MS1 predicts that InSn2Te3 in P-3m1, #164 has a N(E) within ~0.2 eV of E_F of 0.396 states/eV per atom. DFT (r2SCAN) predicts that Ru4GeSi3 (110) in P4/mmm, #123 (10.4-Å-thick slab) has an E_surf of 1.56 J/m2. hybrid DFT (HSE06) gives NbMoCo4 (10-10) in P-3m1, #164 (4.0-Å-thick slab) (remark: doubtful) a maximum site-projected spin moment of 2.021 μ_B. MACE-MPA-0 (machine-learned potential) gives K4InGa3S8 in P1, #1 a G_H of 14.10 GPa, a Hill-averaged Young's modulus of 36.10 GPa, a highest Gamma-point phonon wavenumber of the calculated cell of 364.7 cm-1, a mixing enthalpy with respect to Pna21 KInS2 and Pna21 KGaS2 of 1.773 meV/atom, a Poisson's ratio (Hill) of 0.280 and an isotropic aggregate V_P of 4.058 km/s. rev-vdW-DF2 predicts that Sr2Cu (110) in I4/mmm, #139 (8.0-Å-thick slab) (remark: doubtful: it includes the strain energy of another functional's geometry) has an E_surf of 0.53 J/m2. optPBE-vdW predicts that AcOCl (100) in P4/nmm, #129 (8.4-Å-thick slab) has a CBM depth below vacuum of 2.07 eV. DFT (r2SCAN) gives SnF3 (001) in Fm-3m, #225 (4.3-Å-thick slab) a CBM depth below vacuum of 4.67 eV. rVV10 gives an ultrathin sheet of Zr2TaSnSe8 in Pm, #6 (number of layers: 1) a N(E) within ~0.2 eV of E_F of 0.278 states/eV per atom. DFT-PBEsol gives Ti2PdSiGe in Pmc21, #26 an atomic volume of 14.9 Å³/atom. PET-OMat-S (machine-learned potential) predicts that V3PtN in C2/m, #12 has a bulk modulus of 226 GPa. v2-sregTM gives MgAuSb (110) in F-43m, #216 (13.7-Å-thick slab) a N(E) within ~0.2 eV of E_F of 0.197 states/eV per atom. hybrid DFT (HSE06) gives AgBi3O4Br2 (110) in Amm2, #38 (3.9-Å-thick slab) a calculated bandgap energy of 3.36 eV. HSEsol predicts that an O atom occupying a N lattice site (site 6 of 7) in HfTi3Cr3N7 in I4mm, #107 (7.14% O-doped) (remark: not the ground state) has a net spin magnetization integrated over the cell of 17.16 μ_B and a maximum site-projected spin moment of 2.865 μ_B. r2SCAN-L predicts that an Al atom occupying a Pt lattice site in L12 Pt3Ag in Pm-3m, #221 (on 1 of 24 sublattice sites) (remark: doubtful: it includes the strain energy of another functional's geometry) has a substitution energy of -1.84 eV. optB88-vdW gives a neutral Ru-on-Cu antisite defect in SrRuCuO5 in C2/c, #15 (32-atom simulation cell, with respect to the elemental phases) (remark: doubtful: it includes the strain energy of another functional's geometry) a defect formation enthalpy ΔH_f of -1.20 eV. PBEsol+SOC gives a Mg atom occupying a Pt lattice site in L12 VPt3 (4.17% Mg-doped) (remark: doubtful: the k-mesh, or the interpolation on it, may be too coarse) a net spin magnetization integrated over the cell of 11.6 μ_B. DFT-PBEsol predicts that NpIr2Si2 in P4/nmm, #129 (remark: not the ground state) has a unit-cell edge length a of 4.081 Å and a unit-cell edge length c of 9.812 Å. DFT-PBEsol predicts that a Mn atom occupying a Cu lattice site in AuCu3 in P63/mmc, #194 (on 1 of 18 sublattice sites) has a spin polarization near the Fermi level of -8.00 %, a net spin magnetization integrated over the cell of 3.835 μ_B and a maximum site-projected spin moment of 3.700 μ_B. DFT (r2SCAN) predicts that a Ti atom occupying a Cu lattice site in chalcostibite CuSbS2 (on 1 of 8 sublattice sites) (remark: doubtful: the moment doesn't fit the electron count, so bands are partly filled on this k-mesh) has a net spin magnetization integrated over the cell of 0.778 μ_B and a maximum site-projected spin moment of 0.617 μ_B. DFT-PBEsol predicts that Mn2Ga5 in P4/mbm has an enthalpy of formation of -0.16 eV atom⁻¹. vdW-DF-cx predicts that Ti3W in Cmcm has a N(E) within ~0.2 eV of E_F of 1.567 states/eV per atom. PET-OMat-S (machine-learned potential) gives Ti11SbAl4C8 in P-6m2, #187 (mid pair) a pair interaction energy E_int (negative values indicate attraction) of 0.181 eV. HSE12 gives CaAu4Cd2 (100) in I4/mmm, #139 (3.5-Å-thick slab) a workfunction of 4.78 eV. DFT (r2SCAN) gives a neutral Ag vacancy defect (next to 12 Ag) in RhAg7 in Fm-3m, #225 (32-atom supercell, Ag-rich conditions) a defect formation enthalpy ΔH_f of 0.79 eV. DFT-PBEsol gives Sr2ZrSnO6 in P21/c, #14 a calculated bandgap energy of 4.15 eV. DFT-PBEsol predicts that the (11-20) surface of ZrNb2MoN4 in P3m1 (4.5 Å film) has a N(E) within ~0.2 eV of E_F of 0.719 states/eV per atom. DFT (r2SCAN) gives Ra2SrPo3 in P-3m1, #164 a Debye temperature derived from elastic moduli of 139.2 K. r2SCAN+SOC predicts that a neutral Ge-on-Al antisite defect in Y3NiAl3Ge2 in P31m, #157 (27-atom simulation cell, with respect to the elemental phases) has a defect formation enthalpy ΔH_f of 0.37 eV. DFT (r2SCAN) gives a P atom occupying an As lattice site in GaAlAsSb in P-4m2, #115 (on 1 of 8 sublattice sites) a unit-cell edge length a of 4.181 Å, a unit-cell edge length c of 11.76 Å, a mean dopant-site bond length (CN = 4) of 2.431 Å and a volumetric strain based on volume per atom of -0.698 %. LDA (VWN) predicts that a film, in (0001) orientation, of Pt2Cu (approx. thickness 13 Å, Ni instead of the outermost Pt) (remark: doubtful) has a N(E) within ~0.2 eV of E_F of 1.585 states/eV per atom. B1WC gives Hf substituting for Ta (site 2 of 2) in BiTaO4 in P-1 (1 in 4) a calculated largest energy gap near the Fermi level of 2.845 eV and a calculated energy gap between occupied and unoccupied states of 0.000 eV. Measurements on undoped BiTaO4 (P-1) find a band gap of 3.06 eV (powder, UV-vis diffuse reflectance). DFT-PBEsol predicts that Pd substituting for Al in Cu2Sb-type MnAlGe in P4/nmm (1 in 8) has a unit-cell edge length a of 3.813 Å, a unit-cell edge length c of 5.916 Å, a mean dopant-site bond length (CN = 9) of 2.657 Å and a volumetric strain based on volume per atom of -0.235 %.